Simulation summary

Crystal & Space group & System & Theory & Remark & Average volume per atom [Å³/atom] & expt. \\
\hline
Ge2BiNbO6 & R3 & - & r²SCAN+rVV10 & - & 16 & - \\
Nb$_5$Ni & Cmmm, no. 65 & biaxial ε$_∥$ = -1%, (001) plane & r²SCAN & - & 17 & unstrained Nb5Ni (Fd-3m): volume = 16.44 Å³/atom (diffraction) \\
BaIn2 & Imma & - & AM05 & - & 31 & - \\
V$_3$MoO$_6$ & R3, no. 146 & - & r²SCAN & doubtful & 10 & - \\
half-Heusler MgPtSb & - & biaxial ε$_∥$ = +1%, (110) plane & HSE12s & - & 21 & - \\
B1 PbSe & - & biaxial ε$_∥$ = -0.5%, (110) plane & rVV10 & - & 30 & unstrained PbSe (Fm-3m): volume = 28.45 Å³/atom (120 K, diffraction) \\
YCuMnGe$_2$ & I-4m2, no. 119 & uniaxial strain ∥ [110]: +1.5% & r²SCAN & - & 18 & - \\
In5P2As3 & I-4m2 & - & GFN1-xTB (tight binding) & - & 27 & - \\
Ti$_3$MoC$_2$As$_2$ & P3m1, no. 156 & - & PET-OMat-S (machine-learned potential) & - & 13 & - \\
VZr2S6 & P-31m & - & r²SCAN+D3(BJ) & - & 21 & - \\
Al$_5$B$_2$P$_2$As$_5$ & R3m, no. 160 & - & r²SCAN & - & 20 & - \\
K$_4$ZnSb$_2$ & R-3m, no. 166 & - & LDA & - & 39 & - \\